LDA predicts that orthorhombic gold manganese titanium oxide AuMn2TiO4 in Pmmm, no. 47 has a magnetic moment of 1.17 μB per atom.

r²SCAN gives MgCd2 in Fd-3m (on the lattice of MgZn2) a density of states within about 0.2 eV of the Fermi level of 0.181 states/eV per atom, a shear modulus (Hill average) of 93.46 GPa, a Young's modulus (Hill average) of 247.0 GPa, an elastic constant C11 of 313.9 GPa, an elastic constant C12 of 188.7 GPa and an elastic constant C44 of 122.2 GPa.

As measured, BN (hexagonal (layered), P63/mmc) has a smallest direct gap of 6.42 eV (film, 300 K, photocurrent excitation spectroscopy). HSE06@PBE gives hexagonal BN in P-6m2, no. 187 (+3% biaxial strain in the (0001) plane) a calculated smallest direct gap of 5.551 eV.

PET-MAD-S 1.6 (machine-learned potential) predicts that tetragonal Nb-W compound NbW2 in I4/mmm, no. 139 (-1.6% biaxial strain in the (001) plane) (remark: without LO-TO splitting) has a highest zone-center phonon of 232 cm⁻¹.

GGA-PBEsol predicts that SnSiO4 in F-43m (remark: without LO-TO splitting) has a highest zone-center phonon of 1082 cm⁻¹.

In the lab, unstrained ScAlO3 (perovskite, Pnma) shows a density of 4.28 g/cm³. r²SCAN predicts that rhombohedral scandium aluminum oxide ScAlO3 in R3c, no. 161 (+1% uniaxial strain along [1-100]) has a lattice constant a of 5.102 Å, a lattice constant c of 13.13 Å, a density of 4.067 g/cm³, a mean distance to the nearest neighbour of 1.911 Å, a shortest distance from Al to its first shell of neighbours of 1.869 Å and a longest distance from Al to its first shell of neighbours of 1.984 Å.

r2SCAN+rVV10 gives trigonal ReWSSe3 in P3m1, no. 156 (remark: doubtful: it includes the strain energy of another functional's geometry) a formation energy of -0.42 eV per atom.

GGA-PBE gives trigonal mercury magnesium sulfide HgMgS2 in P3m1, no. 156 a formation energy of -0.80 eV per atom.

GFN1-xTB (tight binding) predicts that hexagonal MoSSe in P-6m2, no. 187 (+2% biaxial strain in the (0001) plane) (remark: doubtful: it relaxed to a cell whose proportions differ from the given one's by over 8%) has a hole mass (harmonic mean over directions) of 1.410 m_e, an energy relative to the unstrained cell of 7.814 meV/atom and a mean in-plane stress, positive in tension of 3.193 GPa.

SevenNet-0 (machine-learned potential) gives orthorhombic lead zirconium ruthenium oxide Pb2ZrRuO6 in Pmm2, no. 25 a lowest optical phonon at the zone centre (negative if imaginary) of -103.6 cm⁻¹.

PET-MAD-S 1.6 (machine-learned potential) gives trigonal hafnium zirconium carbide Hf2ZrC3 in P-3m1, no. 164 a volume of 12.7 Å³ per atom.

PBE+D3(BJ) gives monoclinic tin cadmium sulfide SnCdS2 in Cm, no. 8 a volume of 22.0 Å³ per atom.

MACE-MPA-0 (machine-learned potential) gives cubic Ti-Mg compound TiMg in Pm-3m, no. 221 an elastic constant C11 of 64.01 GPa, an elastic constant C12 of 68.03 GPa and an elastic constant C44 of 66.21 GPa.

PBE+D3(BJ) gives tetragonal SnGeO4 in I-4m2, no. 119 (remark: without LO-TO splitting) a highest zone-center phonon of 753 cm⁻¹.

LDA gives rhombohedral Ru-Ni compound RuNi in R-3m, no. 166 (-0.8% biaxial strain in the (0001) plane) (remark: doubtful) a strain normal to the (0001) plane of 0.486 %.

PET-OMat-S (machine-learned potential) predicts that a sheet of CeLaTe6 (+1% biaxial strain in its plane) has an energy relative to the unstrained cell of 2.707 meV/atom and a mean in-plane stress, positive in tension of 1.738 N/m.

r²SCAN gives monoclinic tin tungsten oxide SnWO5 in Cm, no. 8 (+1.5% biaxial strain in the (001) plane, other dimensions held) a calculated band gap of 2.58 eV.

GGA-PBEsol gives a two-dimensional structure of CdTeMoO6 (-1.5% uniaxial strain in its plane, at right angles to a shortest lattice vector) an ionization energy of 8.02 eV.

PBE+D3(BJ) predicts that HfSSe in P2/m (+3% biaxial strain in the (100) plane) (remark: without LO-TO splitting) has a highest zone-center phonon of 299 cm⁻¹.

GFN1-xTB (tight binding) predicts that rhombohedral B5NP2As2 in R3m, no. 160 has a volume of 11.2 Å³ per atom.

HSE06@PBE gives orthorhombic Sn2S3Se in Ima2, no. 46 (+1% biaxial strain in the (001) plane) a calculated band gap of 1.47 eV.

PET-OMat-S (machine-learned potential) gives VCuCl2F in C2/m (at 6 GPa) a volume of 17.0 Å³ per atom.

vdW-DF-cx predicts that SnGe3 in P3m1 (+1.5% biaxial strain in the (11-20) plane, other dimensions held) has a density of states within about 0.2 eV of the Fermi level of 0.078 states/eV per atom, an energy relative to the unstrained cell of 4.672 meV/atom and a mean in-plane stress, positive in tension of 1.750 GPa.

GGA-PBE predicts that rhombohedral tin lead silicide SnPbSi6 in R3m, no. 160 has a lowest optical phonon at the zone centre (negative if imaginary) of 51.73 cm⁻¹.

r2SCAN+D3(BJ) gives triclinic Sb4SeTe5 in P1, no. 1 (+2% biaxial strain in the (100) plane) an energy relative to the unstrained cell of 4.352 meV/atom and a mean in-plane stress, positive in tension of 1.069 GPa.

GGA-PBE predicts that Fe2ZnB2 in Cmmm has a density of 7.109 g/cm³, a mean distance to the nearest neighbour of 2.012 Å, a lattice constant a of 2.911 Å, a lattice constant b of 11.14 Å, a lattice constant c of 2.863 Å and a mean distance from the Zn site to its 2 nearest neighbours of 2.285 Å.

GGA-PBEsol gives rhombohedral Mg-Cu-Ag compound Mg2Cu3Ag in R-3m, no. 166 a density of states within about 0.2 eV of the Fermi level of 0.411 states/eV per atom.

As measured, TlCu2TaS4 (Ama2) has a = 7.387, b = 18.092, c = 5.523 Å (diffraction, on the paper's own axes). GGA-PBEsol gives orthorhombic thallium copper tantalum sulfide TlCu2TaS4 in Ama2, no. 40 a lattice constant a of 7.286 Å, a lattice constant b of 17.96 Å, a lattice constant c of 5.474 Å, a density of 5.941 g/cm³, a mean distance to the nearest neighbour of 2.401 Å and a shortest distance from Tl to its first shell of neighbours of 3.123 Å.

GGA-PBE predicts that tetragonal Mn-Fe-Ni compound MnFeNi6 in P4/mmm, no. 123 (+1.2% biaxial strain in the (001) plane) has a density of states within about 0.2 eV of the Fermi level of 0.722 states/eV per atom, a spin polarisation near the Fermi level of -43.72 %, a largest spin moment on one atom of 3.367 μB, an energy relative to the unstrained cell of 2.358 meV/atom and a mean in-plane stress, positive in tension of 2.657 GPa.

PET-MAD-S 1.6 (machine-learned potential) predicts that monoclinic gold scandium chloride AuScCl4 in C2/m, no. 12 (remark: doubtful: it includes the strain energy of another functional's geometry) has a formation energy of -1.59 eV per atom.

WC predicts that rhombohedral WSn2SiO8 in R3m, no. 160 (at 0.5 GPa) has a hole mass (harmonic mean over directions) of 3.019 m_e.

LDA gives PdNi in P-6m2 (+1.5% biaxial strain in the (10-10) plane) a density of states within about 0.2 eV of the Fermi level of 2.092 states/eV per atom, a mean Fermi velocity of 1.932 10⁵ m/s, a spin polarisation near the Fermi level of -80.08 % and a largest spin moment on one atom of 0.822 μB.